We ran GGA-PBEsol on Sc2Se2Te [No. 71] and found that its transverse speed of sound in a polycrystal is 2.504 km/s and its elastic Debye temperature is 279.4 K.
When Mg3STe2 [No. 44] is calculated with PET-MAD-S 1.6 (machine-learned potential), the bulk modulus is 42 GPa.
When AlInAsSb [No. 25] (-1.2% uniaxial strain along [010]) is calculated with GGA-PBEsol, the lowest optical phonon at the zone centre (negative if imaginary) is 31.62 cm⁻¹.
When Ag2Y3La [No. 123] is calculated with GGA-PBEsol, the density of states within about 0.2 eV of the Fermi level is 1.155 states/eV per atom, the shear modulus (Hill average) is 27.02 GPa, the Young's modulus (Hill average) is 68.80 GPa, the elastic constant C11 is 82.78 GPa, the elastic constant C12 is 37.70 GPa and the elastic constant C13 is 36.97 GPa.
Experiment gives AlCuNi2 (alloy, Pm-3m) a formation enthalpy of -155.6 kJ/mol, or -0.4032 eV/atom (high-temperature direct reaction calorimetry). When AlCuNi2 [No. 47] is calculated with MACE-MPA-0 (machine-learned potential), the energy of formation is -0.4 eV per atom.
When K3Ag3Bi2 [R-3m] is calculated with r2SCAN+D3(BJ)-ATM+SOC, the volume is 31 Å³ per atom.
When Si3Ge2Sn [P3m1] is calculated with PET-OMat-S (machine-learned potential) (remark: without LO-TO splitting), the top optical phonon is 463 cm⁻¹.
We ran HSE06 hybrid DFT on Li2SOH2 [Pmn21] and found that its volume is 11 Å³ per atom.
We ran r2SCAN meta-GGA on Lu3LaTe4F4 [No. 44] and found that its mean electron mass is 0.30 electron masses.
When AlW4 [I4/m] is calculated with DFT-LDA, the density of states within about 0.2 eV of the Fermi level is 0.499 states/eV per atom.
We ran GFN1-xTB (tight binding) on B4PN3 [No. 44] (remark: doubtful: the cell and its end members may not have kept one structure) and found that its energy of mixing from BN and BP in the Fmm2 structure is 241.1 meV/atom.
We ran GGA-PBEsol on Sr3S2Te [No. 164] and found that its volume is 29 Å³ per atom.
When Gd2AsO2 [No. 139] is calculated with SCAN+rVV10, the volume is 18 Å³ per atom.
We ran GGA-PBEsol on MgPd2In3 [P6/mmm] and found that its density of states within about 0.2 eV of the Fermi level is 0.360 states/eV per atom, its elastic constant C11 is 69.03 GPa, its elastic constant C12 is 83.29 GPa, its elastic constant C13 is 79.55 GPa, its elastic constant C33 is 174.7 GPa and its elastic constant C44 is 44.90 GPa.
We ran GGA-PBEsol on Ga3InSb4 [No. 8] and found that its energy of formation is -0.1 eV per atom.
When SnPb2STe2 [No. 156] is calculated with LDA (VWN), the computed band gap is 0.4 eV.
Measurements on WSi2 (I4/mmm) find a highest zone-centre phonon of 450 cm⁻¹ (film, Raman scattering). When C40 WSi2 (+1% biaxial strain in the (10-10) plane) is calculated with GGA-PBEsol (remark: without LO-TO splitting), the top optical phonon is 412 cm⁻¹.
When BaB2GeO6 [No. 148] (+1.5% uniaxial strain along [0001], other dimensions held) is calculated with GGA-PBEsol, the energy relative to the unstrained cell is 0.985 meV/atom and the uniaxial stress, positive in tension is 1.795 GPa.
We ran optB88-vdW on NaAl2S3I [Cm] (remark: doubtful) and found that its hole mass (harmonic mean over directions) is 0.762 m_e.
We ran r2SCAN+D3(BJ)-ATM on Zn3BeSTe3 [No. 160] and found that its hole mass (harmonic mean over directions) is 0.341 m_e.
We ran EAM (force field) on CsCl-type FeCo (-3% biaxial strain in the (111) plane, other dimensions held) and found that its lowest optical phonon at the zone centre (negative if imaginary) is 297.7 cm⁻¹.
We ran GGA-PBEsol on FrCdI3 [Pm-3m] and found that its volume is 41 Å³ per atom.
When In2Ag3 [No. 164] is calculated with GGA-PBEsol, the resistivity times mean free path, ρλ (along c) is 14.88 10⁻¹⁶ Ω m².
We ran AM05 on Al4N3Sb [No. 6] (remark: doubtful: it includes the strain energy of another functional's geometry) and found that its energy of formation is -0.6 eV per atom.